Computed values

PET-OMAD-S (machine-learned potential) gives W3GeSi5 (space group Cm) (+3% uniaxial strain along [010]) a volume of 13.9 Å3/atom.
LDA gives gallium aluminum arsenide (Ga4Al3As7) (space group R3m, No. 160) a volume of 22.3 Å3/atom.
GW (G0W0 from PBE) gives BiNaSeTe (space group R3m, No. 160) a theoretical direct band gap of 1.990 eV.
GGA-PBE gives V2MnCoAs2 (space group R3m) (-3% biaxial strain in the (11-20) plane) an a-axis lattice constant of 3.858 angstrom, a lattice parameter c of 18.44 angstrom, a density of 7.458 g/cm3, an average nearest-neighbor distance of 2.300 angstrom, a shortest Mn–neighbor distance in the first coordination shell of 2.230 angstrom and a longest Mn bond length in the first coordination shell of 2.433 angstrom.
PET-MAD-S 1.6 (machine-learned potential) gives ZnIn2SiO6 (space group R-3) (+3% biaxial strain in the (0001) plane) a strain energy of 24.99 meV/atom and a direction-averaged in-plane stress σip (positive for tension) of 12.23 GPa.
PET-MAD-S 1.6 (machine-learned potential) predicts that Ba2Hf2P3I3 (space group P-6m2) (remark: without LO-TO splitting) has a top zone-centre optical mode of 353 cm⁻¹.
MACE-MPA-0 (machine-learned potential) predicts that LaTiNO2 (space group Pmma) (at 15 GPa) has a volume of 11.6 Å3/atom.
GGA-PBE predicts that hafnium titanium silicide (HfTi3Si4) (space group Pmmm, No. 47) has a density of states N(E) averaged over approximately EF ± 0.2 eV of 0.536 states/eV per atom.
r²SCAN gives 2H-GaSb (under uniaxial strain of +2.4% in the [11-20] direction, other dimensions fixed) a strain energy of 4.875 meV/atom and a uniaxial stress (tension positive) of 2.298 GPa.
HSE gives GeHfO4 (space group Cmmm, No. 65) a theoretical electronic band gap of 3.36 eV.
rev-vdW-DF2 predicts that PbZrNAs (space group P3m1) has a density of 7.198 g/cm3, an average nearest-neighbor distance of 2.438 angstrom, an a-axis lattice constant of 3.461 angstrom, a lattice parameter c of 8.614 angstrom and an average Zr-site bond length (3 nearest neighbors) of 2.063 angstrom.
rev-vdW-DF2 gives SnPbSSe (space group Amm2, No. 38) an a-axis lattice constant of 4.290 angstrom, a cell parameter along the b axis of 4.210 angstrom, a lattice parameter c of 11.75 angstrom, a density of 6.840 g/cm3, an average nearest-neighbor distance of 2.726 angstrom and a shortest Se–neighbor distance in the first coordination shell of 2.696 angstrom.
SevenNet-0 (machine-learned potential) predicts that indium sulfide (InS) (space group I4/mcm, No. 140) has a volume of 26.1 Å3/atom. Experiment gives InS (Pnnm) a volume of 23.29 Å³/atom (diffraction).
PET-OMat-S (machine-learned potential) predicts that MnPtNi6 (space group Pmm2) has a GH of 72.13 GPa and a VRH Young's modulus of 190.6 GPa.
GGA-PBEsol predicts that diamond (C) (under uniaxial strain of -1.5% in the [110] direction, other dimensions fixed) (remark: without LO-TO splitting) has a top zone-centre optical mode of 1346 cm⁻¹. Measurements on unstrained C (diamond, Fd-3m) find a highest zone-centre phonon of 1332 cm⁻¹ (single crystal, T2g, Raman).
PET-MAD-S 1.6 (machine-learned potential) predicts that intermetallic Li3Al (space group I4/mmm, No. 139) has a ΔHf of -0.08 eV atom⁻¹.
HSE06@PBE predicts that CaZrO3 (space group P4mm) (on the lattice of PbZrO3) has a theoretical electronic band gap of 5.11 eV.
GGA-PBEsol gives cubic Ni4N (biaxial ε∥ = -0.5%, (110) plane) a volume of 9.9 Å3/atom.
r²SCAN predicts that Cd2PbSnS4 (space group Cmmm) has a ΔHf of -0.59 eV atom⁻¹.
SevenNet-l3i5 (machine-learned potential) predicts that rubidium lanthanum titanium oxide (RbLaTi2O6) (space group P4/mmm, No. 123) has a volume of 12.5 Å3/atom.
PBE+D3(BJ) gives molybdenum tungsten sulfide (MoWS4) (space group P-6m2, No. 187) (biaxial ε∥ = -1%, (0001) plane) a theoretical direct band gap of 1.666 eV. Experimentally, unstrained MoWS4 (alloy, P63/mmc) has a smallest direct gap of 1.85 eV (photoluminescence).
GGA-PBEsol predicts that In4B4As3Sb5 (space group Pmm2, No. 25) has a volume of 23.4 Å3/atom.
GGA-PBE gives LiCuS (space group P63/mmc) (+3% biaxial strain in the (0001) plane) a me* of 0.13 mₑ.
MACE-MPA-0 (machine-learned potential) gives a sheet of tin selenide (SnSe2) (biaxial in-plane strain ε = +1.5%) (remark: without LO-TO splitting) a top zone-centre optical mode of 213 cm⁻¹.